First-principles data

Calculations on MgAl2S4 (magnesium thioaluminate) (space group R-3m) with PET-MAD-S 1.6+D3(BJ) (machine-learned potential) yield an average volume per atom of 20.3 A^3/atom. Experiment gives MgAl2S4 (Pnma) a volume of 19.10 Å³/atom (diffraction).
Calculations on Al5N2PAs2 (space group R3m) with PET-OMAD-S (machine-learned potential) yield an average volume per atom of 16.9 A^3/atom.
With r2SCAN+SOC, we obtain for CaAg2SiS3Se (space group P1) an average volume per atom of 22.1 A^3/atom.
Calculations on CsKLi2Te2 (space group P-3m1) with r2SCAN-L (remark: doubtful: the cell isn't fully relaxed) yield an average volume per atom of 33.3 A^3/atom.
With PET-MAD-S 1.6 (machine-learned potential), we obtain for Ga2S3 (digallium trisulfide) (space group Imm2) (+0.5% (001) biaxial strain) an average volume per atom of 22.0 A^3/atom. In the lab, unstrained Ga2S3 (Cc) shows a volume of 21.34 Å³/atom (294 K, diffraction).
Calculations on GaAl4As4Bi (space group I-4m2) with LDA yield an average volume per atom of 24.1 A^3/atom.
Calculations on TiZr5N6 (space group P4/mmm) with OFR2 yield an average volume per atom of 11.6 A^3/atom.
Calculations on TiGaSi (space group Cmcm) (-0.8% [010] uniaxial strain) with r2SCAN yield an average volume per atom of 14.9 A^3/atom.
With HISS, we obtain for Mg4IrPdGe2 (space group P-6m2) an average volume per atom of 17.3 A^3/atom.
With SCAN, we obtain for Ca2MgS3 (space group P-3m1) an average volume per atom of 21.2 A^3/atom.
Calculations on CdHg3ZnTe5 (space group Imm2) (under 2 GPa pressure) with r2SCAN yield an average volume per atom of 32.5 A^3/atom.
Calculations on Sc2GaAl2N5 (space group R-3m) with r2SCAN yield an average volume per atom of 9.7 A^3/atom.